Calculations on monoclinic PtNiGeSi in P2_1/m, No. 11 with PET-OMat-S (machine-learned potential) yield an energy of formation of -0.47 eV/atom.
With PBEsol, we obtain for rhombohedral CoPtPd4Ni2 in R3m, No. 160 a volume of 13.3 Å³/atom.
Calculations on Hf substituting for Ti in TiMn2 in P63/mmc (25% Hf) with LDA yield a density of states within about 0.4 eV of the Fermi level of 1.290 states/eV per atom.
With rev-vdW-DF2, we obtain for a sheet of C in R-3m (3 layers) a cleavage energy of 0.34 J/m2.
Calculations on the (110) surface of zinc-blende AlP in F-43m (5.8 Å film) with PBE yield an ionization energy of 5.58 eV.
When Mg0.5Zn0.5O (alloy, P63mc) is measured, the band gap is 4.5 eV (film). With PBE0@PBE, we obtain for trigonal ordered Mg0.5Zn0.5O in P3m1, No. 156 a calculated band gap of 4.34 eV.
With PBE0@PBE, we obtain for MgCd3Te4 in P3m1 a calculated widest gap near the Fermi level of 2.318 eV and a calculated gap between filled and empty levels of 2.318 eV.
Calculations on a neutral Bi vacancy (V_Bi) (site 3 of 6) in trigonal Bi3Te2Se in P3m1, No. 156 (36-atom cell) with PBEsol+D3 (remark: doubtful) yield a net spin moment of the cell of 0.484 μB and a largest spin moment on one atom of 0.077 μB.
With PBE0@PBE, we obtain for the (100) surface of HfZrO4 in Pmmn (3.6 Å film) an ionization energy of 7.65 eV.
With LDA, we obtain for MgCdZn2SeS3 in Cm a mean electron mass of 0.15 m_e.
With r2SCAN+rVV10, we obtain for RuIr in P4/mmm a Drude plasma energy (mean over directions) of 10.08 eV, a Drude plasma energy (in the basal plane) of 10.12 eV, a Drude plasma energy (along c) of 10.01 eV, a resistivity times mean free path, ρλ (mean over directions) of 3.945 10⁻¹⁶ Ω m², a resistivity times mean free path, ρλ (in the basal plane) of 3.905 10⁻¹⁶ Ω m² and a resistivity times mean free path, ρλ (along c) of 4.026 10⁻¹⁶ Ω m².
With PET-MAD-S 1.6 (machine-learned potential), we obtain for rhombohedral ordered In0.25Ga0.25Al0.5Sb in R3m, No. 160 a bulk modulus of 48 GPa.
With r2SCAN, we obtain for neutral B on the Al site (B_Al) in rhombohedral RuAl2B6 in R-3m, No. 166 (36-atom cell) a density of states within about 0.4 eV of the Fermi level of 0.198 states/eV per atom.
Calculations on the B1 ZnO (001) surface (10.7 Å film) with rSCAN (remark: doubtful: it includes the strain energy of another functional's geometry) yield a surface energy of 0.86 J/m2.
Calculations on a Sb-for-Se substitution (Sb_Se) (site 3 of 3) in trigonal ordered SnSe1.75S0.25 in P3m1, No. 156 (1 in 21) with MACE-MPA-0+D3(BJ) (machine-learned potential) yield a substitution energy of 1.16 eV.
Calculations on orthorhombic ordered Ta0.5Nb0.5TiO4 in Pmmm, No. 47 with MACE-MPA-0 (machine-learned potential) yield an elastic Debye temperature of 538.5 K.